| Crystal | Space group | experimental value | Method | Crystallographic density D_x [g/cm^3] | Mean nearest-neighbor separation [Å] | Unit-cell parameter a [Å] | Length of lattice vector c [Å] | Average Nb-site bond length (6 nearest neighbors) [Å] |
|---|---|---|---|---|---|---|---|---|
| NbP | I41md | density = 6.5 g/cm³ (tetragonal, 298 K), a = 3.332 Å | GGA-PBEsol | 6.622 | 2.517 | 3.319 | 11.28 | 2.521 |